First-principles data

Compound  Symmetry  experimental value  Functional  Result
Ba2CeMoO6 (barium cerium molybdenum oxide)  I4/m  -  r2SCAN+U shifted to the HSE06 gap  n(0) 2.41; electronic contribution to the dielectric constant 5.80; real part of the complex refractive index at 589 nm 1.82; Δn (long-wavelength limit) 0.037; birefringence at 589 nm 0.756; direct absorption onset at α = 1 μm⁻¹ 1.48 eV
AsGa3Te3  Pmn2_1  -  r2SCAN+rVV10 shifted to the HSE06 gap  n(0) 3.19; electronic contribution to the dielectric constant 10.2; real part of the complex refractive index at 589 nm 3.75; Δn (long-wavelength limit) 0.071; birefringence at 589 nm 0.351; direct absorption onset at α = 1 μm⁻¹ 1.25 eV
PdH2I4  P-1  -  r2SCAN+rVV10 shifted to the HSE06 gap  n(0) 2.26; electronic contribution to the dielectric constant 5.11; real part of the complex refractive index at 589 nm 2.64; Δn (long-wavelength limit) 0.538; birefringence at 589 nm 0.865; direct absorption onset at α = 1 μm⁻¹ 2.09 eV
CaYV2O6 (calcium yttrium vanadium oxide)  P2_1  -  r2SCAN+U shifted to the HSE06 gap  n(0) 2.44; electronic contribution to the dielectric constant 5.96; real part of the complex refractive index at 589 nm 3.87; Δn (long-wavelength limit) 0.349; birefringence at 589 nm 2.145; direct absorption onset at α = 1 μm⁻¹ 2.07 eV
Na2Ba4W2O11 (sodium barium tungsten oxide)  Amm2  -  r2SCAN shifted to the HSE06 gap  n(0) 1.96; electronic contribution to the dielectric constant 3.83; real part of the complex refractive index at 589 nm 2.00; Δn (long-wavelength limit) 0.047; birefringence at 589 nm 0.056; Abbe no. 31
CaGeMg3N4  I4_1/a  -  r2SCAN shifted to the HSE06 gap  n(0) 2.15; electronic contribution to the dielectric constant 4.64; real part of the complex refractive index at 589 nm 2.24; Δn (long-wavelength limit) 0.052; birefringence at 589 nm 0.066; Abbe no. 19
Cl7Mo3S  Cm  -  r2SCAN+U+rVV10 shifted to the HSE06 gap  n(0) 2.18; electronic contribution to the dielectric constant 4.73; real part of the complex refractive index at 589 nm 2.29; Δn (long-wavelength limit) 0.125; birefringence at 589 nm 0.159; Abbe no. 13
Li2CeI6 (lithium cerium iodide)  P-31m  -  r2SCAN+rVV10 shifted to the HSE06 gap  n(0) 2.23; electronic contribution to the dielectric constant 4.99; real part of the complex refractive index at 589 nm 2.90; Δn (long-wavelength limit) 0.054; birefringence at 589 nm 0.150; direct absorption onset at α = 1 μm⁻¹ 2.08 eV
Ba3PuSe7 (barium plutonium selenide)  Imm2  -  r2SCAN+rVV10 shifted to the HSE06 gap  n(0) 2.64; electronic contribution to the dielectric constant 6.98; real part of the complex refractive index at 589 nm 2.52; Δn (long-wavelength limit) 0.182; birefringence at 589 nm 0.445; direct absorption onset at α = 1 μm⁻¹ 1.46 eV
SrDy2CuO5 (strontium dysprosium copper oxide)  Pnma  -  r2SCAN shifted to the HSE06 gap  n(0) 1.97; electronic contribution to the dielectric constant 3.88; real part of the complex refractive index at 589 nm 2.01; Δn (long-wavelength limit) 0.091; birefringence at 589 nm 0.115; Abbe no. 28
ZrNb6Cl18 (zirconium niobium chloride)  R-3  -  r2SCAN+rVV10 shifted to the HSE06 gap  n(0) 2.56; electronic contribution to the dielectric constant 6.55; real part of the complex refractive index at 589 nm 2.05; Δn (long-wavelength limit) 0.002; birefringence at 589 nm 0.036; direct absorption onset at α = 1 μm⁻¹ 1.36 eV
KFeAlF6 (potassium iron aluminum fluoride)  C2/c  -  r2SCAN+U shifted to the HSE06 gap  n(0) 1.38; electronic contribution to the dielectric constant 1.91; real part of the complex refractive index at 589 nm 1.39; Δn (long-wavelength limit) 0.003; birefringence at 589 nm 0.003; Abbe no. 94
La2IrO6  P21/c  -  r2SCAN shifted to the HSE06 gap  n(0) 2.39; electronic contribution to the dielectric constant 5.70; real part of the complex refractive index at 589 nm 2.87; Δn (long-wavelength limit) 0.093; birefringence at 589 nm 0.284; direct absorption onset at α = 1 μm⁻¹ 2.16 eV
C14H14Cl2N4Zn  P2_1  -  r2SCAN+rVV10 shifted to the HSE06 gap  n(0) 1.75; electronic contribution to the dielectric constant 3.07; real part of the complex refractive index at 589 nm 1.79; Δn (long-wavelength limit) 0.141; birefringence at 589 nm 0.156; Abbe no. 30
Ca2InVO6 (calcium indium vanadium oxide)  P2_1/c  -  r2SCAN shifted to the HSE06 gap  n(0) 2.29; electronic contribution to the dielectric constant 5.25; real part of the complex refractive index at 589 nm 2.44; Δn (long-wavelength limit) 0.030; birefringence at 589 nm 0.043; Abbe no. 10
LaAgCu2F8 (lanthanum silver copper fluoride)  I-4  -  r2SCAN shifted to the HSE06 gap  n(0) 1.61; electronic contribution to the dielectric constant 2.58; real part of the complex refractive index at 589 nm 1.63; Δn (long-wavelength limit) 0.069; birefringence at 589 nm 0.081; Abbe no. 30
C4H2BrIN2  Pnma  -  r2SCAN+rVV10 shifted to the HSE06 gap  n(0) 1.92; electronic contribution to the dielectric constant 3.70; real part of the complex refractive index at 589 nm 1.99; Δn (long-wavelength limit) 0.456; birefringence at 589 nm 0.508; Abbe no. 20
CsNaTcF6  P-31c  -  r2SCAN shifted to the HSE06 gap  n(0) 1.44; electronic contribution to the dielectric constant 2.08; real part of the complex refractive index at 589 nm 1.45; Δn (long-wavelength limit) 0.003; birefringence at 589 nm 0.004; Abbe no. 60
NpNBr  R-3m  -  r2SCAN+rVV10 shifted to the HSE06 gap  n(0) 2.71; electronic contribution to the dielectric constant 7.36; real part of the complex refractive index at 589 nm 2.98; Δn (long-wavelength limit) 0.514; birefringence at 589 nm 0.705; direct absorption onset at α = 1 μm⁻¹ 1.80 eV
CsGaSiO4  P63  -  r2SCAN shifted to the HSE06 gap  n(0) 1.62; electronic contribution to the dielectric constant 2.61; real part of the complex refractive index at 589 nm 1.63; Δn (long-wavelength limit) 0.015; birefringence at 589 nm 0.016; Abbe no. 66
La2N6P2Sr  P-1  -  r2SCAN shifted to the HSE06 gap  n(0) 2.28; electronic contribution to the dielectric constant 5.22; real part of the complex refractive index at 589 nm 2.38; Δn (long-wavelength limit) 0.151; birefringence at 589 nm 0.167; Abbe no. 18
Bi2Cl2Se  C2/m  -  r2SCAN+rVV10 shifted to the HSE06 gap  n(0) 2.91; electronic contribution to the dielectric constant 8.45; real part of the complex refractive index at 589 nm 3.45; Δn (long-wavelength limit) 0.178; birefringence at 589 nm 0.572; direct absorption onset at α = 1 μm⁻¹ 1.65 eV
RbCo(SO4)2  P-1  -  r2SCAN+U shifted to the HSE06 gap  n(0) 1.77; electronic contribution to the dielectric constant 3.15; real part of the complex refractive index at 589 nm 1.90; Δn (long-wavelength limit) 0.192; birefringence at 589 nm 0.311; direct absorption onset at α = 1 μm⁻¹ 2.74 eV
stannic sulfide  Ibam  SnS2 (CdI2 type, P-3m1): size of the birefringence 0.69 (single crystal, at 690 nm); SnS2 (P-3m1): refractive index 2.16 (at 589 nm, least principal value), electronic permittivity 7.6 (in the basal plane)  r2SCAN+rVV10 shifted to the HSE06 gap  n(0) 2.27; electronic contribution to the dielectric constant 5.15; real part of the complex refractive index at 589 nm 2.40; Δn (long-wavelength limit) 0.291; birefringence at 589 nm 0.308; Abbe no. 13